First-principles data

Crystal & experimental value & Method & Heat of formation [eV atom⁻¹] \\
\hline
B31 rhodium monogermanide & formation enthalpy = -113.8 kJ/mol (direct synthesis calorimetry) & r²SCAN & -0.56 \\